Q: What does revPBE give for FePt (space group R-3m)?
A: The net magnetization is 1.6 μB per atom.
Measurements on FePt (P4/mmm) find a saturation moment per atom of 1.7 μB (magnetization).

Q: What does PBE give for a sheet of SbScSe2Te (remark: doubtful)?
A: The E_vac − E_CBM is 4.1 eV.

Task: estimate the PET-MAD-S 1.6 (machine-learned potential) result for Pd4Al3Ge (space group R3).
Answer: ΔEf -0.8 eV atom⁻¹

Task: estimate the PET-OMAD-S (machine-learned potential) result for NaYAsBr (space group R3m) (-2% biaxial strain in the (0001) plane).
Answer: wavenumber of the lowest-lying optical phonon at the Brillouin zone centre (negative if imaginary) 77.71 cm-1

Q: What does HSE06@PBE give for Zn4SeS3 (space group P-43m)?
A: The theoretical bandgap is 3.0 eV.

Q: What does rSCAN give for Pt3Pd3GeSi2 (space group Amm2)?
A: The V/N is 15 Å3/atom.

Q: What does AM05 give for CaF2 (calcium fluoride) (space group Fm-3m) ((111) biaxial strain, ε = +1%)?
A: The mh* (harmonic average over directions) is 1.971 m₀, the ΔE vs. the undeformed cell is 0.682 meV/atom and the average in-plane stress (tensile positive) is 1.216 GPa.

Task: estimate the SevenNet-0 (machine-learned potential) result for MgSnZn2O4 (space group C2/m) (under 12 GPa pressure).
Answer: V/N 11 Å3/atom

Q: What does r²SCAN give for HfZr3S8 (space group R-3m)?
A: The density is 5.022 g/cm^3, the mean nearest-neighbor separation is 2.558 Å, the a-axis length is 4.703 Å, the unit-cell edge length c is 36.69 Å and the average distance from the S site to its 4 nearest neighbors is 2.710 Å.

Q: What does mBJ give for Sr3ZrTi2O9 (space group P-3m1) ([11-20]–[0001] shear strain: +1.5%)?
A: The theoretical bandgap is 3.2 eV.

Task: estimate the optB88-vdW result for cubic Laves phase CaPd2 (under 1.5 GPa pressure).
Answer: theoretical bandgap 0.0 eV

Q: What does LDA give for SnHf3O8 (space group P3m1) ((0001) biaxial strain, ε = -0.8%)?
A: The a-axis length is 6.221 Å, the unit-cell edge length c is 10.34 Å, the density is 3.747 g/cm^3, the mean nearest-neighbor separation is 1.915 Å, the minimum first-shell coordination distance d_min of Hf is 1.907 Å and the maximum distance from Hf to its first-shell neighbors is 1.925 Å.

Task: estimate the HSE06@PBE result for MoSeTe (space group P-3m1).
Answer: theoretical bandgap 0.8 eV

Task: estimate the PBE result for ZrTiSi2 (space group Pmn21) (uniaxial strain ∥ [100]: +3%).
Answer: electronic DOS in a window of about ±0.2 eV centered on the Fermi energy 0.300 states/eV per atom, ΔE vs. the undeformed cell 8.197 meV/atom and uniaxial stress σ (positive in tension) 5.445 GPa

Q: What does PBEsol give for Sn3Sb2Te6 (space group C2/m) ((010) biaxial strain, ε = +0.5%)?
A: The theoretical bandgap is 0.0 eV.

Q: What does LDA give for ThOs2Si2 (space group I4/mmm) (uniaxial strain ∥ [001]: +1.5%)?
A: The electronic DOS in a window of about ±0.2 eV centered on the Fermi energy is 0.544 states/eV per atom.

Q: What does HSE06 give for BaPbS2 (space group R-3m)?
A: The theoretical direct band gap is 2.450 eV.

Task: estimate the PBE result for TaVS5 (space group Pm) (in the unit cell of TaNbS5).
Answer: electronic DOS in a window of about ±0.2 eV centered on the Fermi energy 0.623 states/eV per atom, spin polarization P close to the Fermi level 38.99 % and largest on-site spin moment 0.859 μ_B

Q: What does PBEsol give for orthorhombic magnesium metasilicate perovskite (uniaxial strain ∥ [100]: -0.75%)?
A: The theoretical direct band gap is 5.957 eV.
In the lab, unstrained MgSiO3 (enstatite, Pbca) shows a band gap of 8.8 eV (300 K, normal-incidence specular reflectance).

Task: estimate the HSE06@PBE result for GaAlO3 (space group R3).
Answer: theoretical bandgap 5.4 eV
In experiments on GaAlO3 (alloy, R-3c), the band gap is 6.45 eV (film, XPS energy-loss onset).

Task: estimate the GFN1-xTB (tight binding) result for B3P2As (space group I-4m2) (+0.5% uniaxial strain along [100]).
Answer: theoretical bandgap 1.7 eV

Q: What does rev-vdW-DF2 give for WMo3S8 (space group P-6m2)?
A: The V/N is 18 Å3/atom.

Q: What does PBE+D3(BJ) give for SnTaS2Se2 (space group P3m1)?
A: The density is 6.709 g/cm^3, the mean nearest-neighbor separation is 2.583 Å, the a-axis length is 3.500 Å, the unit-cell edge length c is 12.18 Å and the average distance from the Ta site to its 6 nearest neighbors is 2.563 Å.

Task: estimate the PBEsol result for Ga3AlAs3Bi (space group Amm2).
Answer: ΔEf -0.2 eV atom⁻¹

Q: What does HSE06 give for GeTi2O6 (space group C222)?
A: The theoretical direct band gap is 5.381 eV.

Q: What does PET-MAD-S 1.6+D3(BJ) (machine-learned potential) give for BiSbSTe2 (space group R3m)?
A: The V/N is 31 Å3/atom.

Q: What does MACE-MPA-0 (machine-learned potential) give for MnMoGa2 (space group P21/m)?
A: The ΔEf is -0.1 eV atom⁻¹.

Q: What does SevenNet-0+D3(BJ) (machine-learned potential) give for trigonal tellurium (space group P3221) (uniaxial strain ∥ [1-100]: +1%) (remark: doubtful: this method may have relaxed the cell to another structure than the given one)?
A: The V/N is 31 Å3/atom.
Measurements on unstrained Te (P3121) find a volume of 33.94 Å³/atom (diffraction).

Q: What does PBE give for Li4CaB2O6 (space group Pnnm) ((100) biaxial strain, ε = +1.5%) (remark: doubtful)?
A: The mh* (harmonic average over directions) is 4.746 m₀.

Task: estimate the rev-vdW-DF2 result for CuSn3O4 (space group P4mm) ((001) biaxial strain, ε = -0.5%).
Answer: εzz (z normal to the (001) plane) 0.581 %

Task: estimate the PBEsol+D3(BJ) result for 4H-ZnS (space group P63mc) (remark: doubtful: it includes the strain energy of another functional's geometry).
Answer: energy relative to the R3m phase 0.47 meV/atom

Q: What does PBEsol+D3(BJ)-ATM give for TiSi3O8 (space group P-4m2) (uniaxial strain ∥ [001]: +1%) (remark: doubtful)?
A: The electron effective mass is 3.34 m₀.